First-principles data

Fe2CoNi (P2/m) / PBE / net magnetic moment: 1.80 μB/atom
wurtzite gallium phosphide, (0001) in-plane biaxial strain of +1.5% / PBE / strain normal to the (0001) plane: -0.499 %
orthorhombic SnZnH₆ (Imma, #74) / GLLB-SC / hole mass (harmonic mean over directions): 0.468 m_e
orthorhombic AgAuCsCl₃ (Ama2, #40), (001) in-plane biaxial strain of +3.6% / PBE / hole mass (harmonic mean over directions): 3.861 m_e / energy relative to the unstrained cell: 2.785 meV/atom / mean in-plane stress, positive in tension: 0.321 GPa
rhombohedral Zr₂Hf₃N₅ (R3̄m, #166), (0001) in-plane biaxial strain of -2.25% / PBEsol / strain normal to the (0001) plane: 2.004 %
rhombohedral PbSnSSe (R3m, #160) / PET-OMAD-S (machine-learned potential) (remark: without LO-TO splitting) / highest zone-center phonon frequency: 183 cm-1
trigonal LuYO₃ (P3̄m1, #164) / r2SCAN (remark: doubtful: it includes the strain energy of another functional's geometry) / formation energy: -3.93 eV/atom
hexagonal Cr₂CN (P6̄m2, #187), (101̄0) in-plane biaxial strain of +2.4% / PBEsol / density of states within about 0.2 eV of the Fermi level: 0.492 states/eV per atom / energy relative to the unstrained cell: 24.27 meV/atom / mean in-plane stress, positive in tension: 19.74 GPa
orthorhombic titanium orthosilicate (TiSiO₄) (Cmmm, #65), in the GeSiO₄ lattice / PBEsol (remark: without LO-TO splitting) / highest zone-center phonon frequency: 924 cm-1
NaCl-type sodium iodide, (111) in-plane biaxial strain of +1% / AM05 / volume: 34.5 Å³/atom; vs observed: unstrained NaI (Fm-3m): volume 33.90 Å³/atom (diffraction)
cubic AuLi₃O (Pm3̄m, #221) / PBEsol / bulk modulus: 57 GPa
tetragonal HZO (HfZrO₄) (P4̄m2, #115), +3% (100) biaxial strain, out-of-plane dimension fixed / PBEsol / energy relative to the unstrained cell: 22.72 meV/atom / mean in-plane stress, positive in tension: 9.982 GPa
Hg2STe (P3m1), -2% biaxial strain in the (0001) plane / r2SCAN / lattice constant a: 4.340 Å / lattice constant c: 14.73 Å / density: 7.753 g/cm³ / mean distance to the nearest neighbour: 2.650 Å / shortest distance from Te to its first shell of neighbours: 2.784 Å / longest distance from Te to its first shell of neighbours: 2.829 Å
lead chloride (PbCl₂), two-dimensional structure, strained +4.5% along both in-plane axes / PBEsol / energy relative to the unstrained cell: 13.05 meV/atom / mean in-plane stress, positive in tension: 0.898 N/m
monoclinic V₆Na₃O₁₃ (C2/m, #12) / PBE+U / largest spin moment on one atom: 1.480 μB
RuFe3Si4 (R3), +1% biaxial strain in the (0001) plane / PET-OMat-S (machine-learned potential) (remark: without LO-TO splitting) / highest zone-center phonon frequency: 457 cm-1
ZrSnSSe3, sheet / HSE06 (remark: doubtful: the step to a band edge, which was taken from another method's bands, may not hold here) / electron affinity: 6.17 eV
trigonal ZnHgCdSe₃ (P3m1, #156) / PBE (remark: without LO-TO splitting) / highest zone-center phonon frequency: 204 cm-1
orthorhombic molybdenum monoboride / r2SCAN / density of states within about 0.2 eV of the Fermi level: 0.425 states/eV per atom / mean Fermi velocity: 6.097 10⁵ m/s / melting point: 2686 K; vs observed: melting point 2600 °C (β, orthorhombic)
cubic TaPbSbO₆ (F4̄3m, #216) / PBEsol / mean electron effective mass: 0.35 m_e
monoclinic TiRbCsBr₃I₃ (C2, #5) / PET-OMAD-S (machine-learned potential) / formation energy: -1.45 eV/atom
Ni2PAs (Amm2), Amm2 order with 61% unlike pairs / PBEsol / density of states within about 0.4 eV of the Fermi level: 0.529 states/eV per atom / energy relative to the Amm2 order with 39% unlike pairs: 17.86 meV/atom
monoclinic HgSnSeTe (Pm, #6), (100) in-plane biaxial strain of +1.6% / rev-vdW-DF2 (remark: doubtful: the k-mesh, or the interpolation on it, may be too coarse) / density of states within about 0.2 eV of the Fermi level: 0.437 states/eV per atom
hexagonal Au₂Gd (P6/mmm, #191), at 3 GPa / WC / density of states within about 0.2 eV of the Fermi level: 0.850 states/eV per atom / spin polarisation near the Fermi level: -20.35 % / largest spin moment on one atom: 6.927 μB